At the PBE level, CoTc3 (Pm-3m) shows a crystal density of 10.94 g/cc, an average distance from each atom to its closest neighbor of 2.665 angstrom, a lattice parameter a of 3.768 angstrom, an average distance from Tc to its 12 nearest neighbors of 2.665 angstrom and an average distance from Co to its 12 nearest neighbors of 2.665 angstrom.
At the LDA level, TiMoSe₂Te₂ (P6̄m2) (ε_biaxial = -0.8%, strain plane (0001) in the ordered-cell basis) shows a N(E) within ~0.4 eV of EF of 0.520 states/eV per atom.
According to PBEsol, Se₃S (Im3̄m) has a N(E) within ~0.4 eV of EF of 0.495 states/eV per atom, a G_Hill of 11.80 GPa, a VRH Young's modulus of 33.85 GPa and a Hill-averaged Poisson ratio of 0.434.
Measurements on SiO2 (phase not stated) find a mean surface energy of 0.307 J/m² (silica). According to PET-OMAD-S (machine-learned potential), a (1 1 0)-oriented surface of orthorhombic tridymite (SiO₂) (C222₁) (4.4 Å thick film) has a specific surface energy of 0.55 J m⁻².
According to LAK, In replacing Ge in CaHgGeSe₃ (P6̄) (site fraction 1/6) (remark: doubtful: it includes the strain energy of another functional's geometry) has a ΔE_sub of -0.53 eV.
At the PBE level, a neutral In antisite on the Ga site in InGaBAs₃ (P3m1) (24 atoms per supercell, pure elements as reference) shows a defect formation energy of 0.64 eV.
At the LDA level, V2MnFe (P4/mmm) (remark: doubtful: it includes the strain energy of another functional's geometry) shows a ΔEf of -0.20 eV/atom.
At the HSE06 level, a (001) film of Sc2InN3 (about 10 Å thick ({110} on the underlying cubic axes)) shows an ionization potential of 4.17 eV.
Measurements on CdGa2S4 (I-4) find a = 5.577, c = 10.08 Å (thiogallate) and a density of 3.97 g/cm³ (tetragonal chalcopyrite type, directly measured). According to PBEsol, cadmium thiogallate (CdGa₂S₄) has a lattice parameter a of 5.517 angstrom, a lattice parameter c of 10.18 angstrom, a crystal density of 4.073 g/cc, an average distance from each atom to its closest neighbor of 2.319 angstrom and an average distance from Ga to its 4 nearest neighbors of 2.285 angstrom.
According to WC, a (112̄0)-oriented LiCuClBr surface (P3m1) (5.8 Å thick film) has an ionization potential of 4.75 eV.
At the PBEsol level, the (110) surface of CoNiB (Fmmm) (3.6 Å film) shows an average distance from each atom to its closest neighbor of 1.937 angstrom, a height difference between the highest and lowest nuclei in the film of 2.505 angstrom and a smallest interatomic separation of 1.850 angstrom.
According to GFN1-xTB (tight binding), NbWS₄ (niobium tungsten sulfide) (P6̄m2) has a N(E) within ~0.4 eV of EF of 0.492 states/eV per atom.
According to PBEsol, Cd replacing Al (site 1 of 2) in ScInAl₂O₆ (scandium indium aluminum oxide) (R3) (site fraction 1/8) (remark: doubtful: it includes the strain energy of another functional's geometry) has a ΔE_sub of 7.52 eV.
According to mBJ, S substituting for N (next to 3 Al and 1 Sc) in YScAl4N6 (Cm) (1 in 18) (remark: doubtful) has a cell spin magnetic moment of 0.000 μ_B and a largest on-site spin moment of 0.001 μ_B.
According to LDA, a (110) thin film of CsI (cesium iodide) (roughly 11 angstroms thick) has an electron affinity (EA) of 2.10 eV.
According to r2SCAN, a neutral vacant Sb site in PbSb₂O₃S₃ (Cm) (27-atom supercell) has an average outward breathing displacement of the defect's nearest neighbours of 0.520 angstrom and a maximum atomic displacement in the host lattice of 1.641 angstrom.
According to LAK, B replacing C (site 2 of 4) in NbSi₃C₄ (P3m1) (site fraction 1/16) (remark: doubtful: it includes the strain energy of another functional's geometry) has a ΔE_sub of 0.87 eV.
According to PET-MAD-S 1.6 (machine-learned potential), a (0 1 0)-oriented surface of IrAgTe₄ (iridium silver telluride) (P2₁/c) (9.9 Å thick film) has a specific surface energy of 0.27 J m⁻².
Measurements on Ba2N (R-3m) find a = 4.029, c = 22.425 Å (293 K). According to PBEsol, Ba₂N (barium nitride) (R3̄m) has a lattice parameter a of 3.920 angstrom and a lattice parameter c of 22.45 angstrom.
At the PBE+D3(BJ) level, a (1 1 1)-oriented antifluorite Li₂O surface (10.6 Å thick film) shows an ionization potential of 3.87 eV.
At the PET-OMAD-S (machine-learned potential) level, GeSc₂SeS₃ (Imm2) shows a ΔEf of -1.35 eV/atom.
According to PBE, Sb replacing Si (site 3 of 3) in VSi₅C₆ (P4̄m2) (dopant: Sb, 10%) has a N(E) within ~0.4 eV of EF of 0.243 states/eV per atom, an electron spin polarization in an energy window around EF of 37.66 %, a cell spin magnetic moment of 1.401 μ_B and a largest on-site spin moment of 0.656 μ_B.
According to PET-MAD-S 1.6 (machine-learned potential), Be replacing Al in Ga₃AlAsP₂Sb (Aem2) (site fraction 1/4) has a ΔE_sub of 0.73 eV.
At the SevenNet-l3i5 (machine-learned potential) level, a neutral vacant O site (next to 2 Al and 1 Ge) in Ga₂Al₂GeO₈ (C2/m) (39 atoms per supercell, pure elements as reference) shows a defect formation energy of 5.05 eV.
Measurements on In0.4Ga0.6P (alloy, F-43m) find an optical gap of 1.85 eV (continuous film 3-3.5 nm thick on GaP(111), ion-implanted and annealed, light absorption edge extrapolation). According to r2SCAN, ordered In₀.₄Ga₀.₆P (Cm) has a computed smallest direct gap of 1.403 eV.
According to PBE, ordered Al₀.₅Ga₀.₅As (I4̄m2) has a lattice parameter a of 8.141 angstrom and a lattice parameter c of 11.48 angstrom.
As measured, WS2 (R3m) has an optical gap of 2.0 eV (nanostructure, 1 layer, 295 K, photoluminescence). According to PBE0@PBE, a sheet of 3R-WS2 (R3m) (3 layers) has a computed energy band gap of 2.29 eV.
According to optB86b-vdW, a (111) thin film of Ag₂O (silver oxide) (about 8 Å thick, with sulfur in place of the outermost oxygen) has an electron affinity (EA) of 4.45 eV.
At the r2SCAN level, ScInSi₂O₇ (C2) shows a computed largest energy gap near the Fermi level of 4.313 eV and a computed ε(lowest unoccupied) − ε(highest occupied) of 4.313 eV.
At the PBEsol level, a neutral Bi vacancy in KBi2 (Fd-3m) (24-atom cell, Bi-rich) (remark: doubtful: the k-mesh, or the interpolation on it, may be too coarse) shows a defect formation energy of 1.01 eV.
According to WC, a (0001)-oriented surface of Ag-Cd compound Ag₃Cd (P6₃/mmc) (7.1 Å thick film) has a N(E) within ~0.2 eV of EF of 0.317 states/eV per atom.
At the PET-OMAD-S (machine-learned potential) level, NaAlAsI (Fmmm) shows a ΔEf of -0.50 eV/atom.